Simulation summary

MgO in Fm-3m, (110) surface, 4.5 Å film
functional: PBE+D3(BJ)
VBM depth below vacuum: 4.52 eV
experiment: MgO (Fm-3m): ionisation energy 9.1 eV (UPS)

β-Si3N4, Ge dopant on a N site (site 1 of 2), 1 out of 16
functional: PBE0
theoretical E_LUMO − E_HOMO: 0.000 eV

LiAuF6(10-10) surface in R-3, 4.3 Å thick
functional: DFT (PBEsol)
VBM depth below vacuum: 7.89 eV

TiPdGe in P-62m
functional: PET-OMat-S (machine-learned potential)
volume: 15.9 Å3/atom
experiment: volume 15.52 Å³/atom (293 K, diffraction)

ScInAl2O6 in P-3m1, neutral interstitial Al, 30-atom supercell, elemental reference states
functional: SevenNet-0 (machine-learned potential)
energy of formation: 4.61 eV

KO3Cl phase II(11-20) surface, 8.6 Å thick
functional: DFT (PBEsol)
theoretical band-gap energy: 5.29 eV
experiment: bulk KO3Cl (P21/m): band gap 8.0 eV (reflection and photoemission yield spectra)

CoAg2Cu in Cm, neutral Co-on-Ag antisite (next to 7 Ag, 3 Co and 2 Cu), supercell size: 24 atoms
functional: vdW-DF
near-Fermi-level density of states (DOS, window half-width ≈ 0.4 eV): 0.922 states/eV per atom
spin polarization ratio near the Fermi energy: -66.98 %
net spin magnetic moment per cell: 11.47 Bohr magnetons
highest spin magnetic moment among all atomic sites: 1.708 Bohr magnetons

ZrSe3 in P21/m, isolated sheet, 1 layer thick
functional: rev-vdW-DF2
CBM depth below vacuum: 5.11 eV

PtPd2NiSi4 in P4mm, (001) biaxial strain, ε_∥ = -2.4%
functional: DFT (LDA)
near-Fermi-level density of states (DOS, window half-width ≈ 0.4 eV): 0.255 states/eV per atom

Na6S2O8FCl in Fm-3m, neutral Na interstitial, 36-atom cell, from the pure elements
functional: PW91
remark: doubtful: it includes the strain energy of another functional's geometry
energy of formation: 2.80 eV

PbCdSeTe in R3m
functional: WC
remark: doubtful: it includes the strain energy of another functional's geometry
ΔE_f: -0.38 eV/atom

TiMoN2(10-10) surface in P-3m1, 7.4 Å thick
functional: DFT (PBEsol)
vacuum work function: 4.32 eV